Calculated properties

When Al2PAs (space group Pmn21) is calculated with DFT (LDA) (remark: doubtful), the harmonic average of the effective mass of holes over crystal directions is 0.445 m0. When epsilon-InSe is calculated with DFT (LDA) (remark: doubtful: the gap is so narrow that the bands may be crossed or inverted), the theoretical min. direct gap is 0.063 eV. When it is measured, the band gap is 1.31 eV (4 K, near-band-edge photoluminescence peak). We ran HSE06@PBE on the neutral point defect N_i in GaAl3N4 (gallium aluminum nitride) (space group Pm, #6) (32-atom simulation cell) and found that its theoretical gap between the highest occupied and lowest unoccupied levels is 1.880 eV, its net spin magnetic moment per cell is 1 μ_B and its largest atomic spin magnetic moment is 0.215 μ_B. We ran DFT (LDA) on the (0001) surface of intermetallic Tl3Pb (space group P6_3/mmc, #194) (11.2 Å thick layer) and found that its mean nearest-neighbor separation is 3.317 Å, its height difference between the highest and lowest nuclei in the film is 8.349 Å and its shortest interatomic distance is 3.306 Å.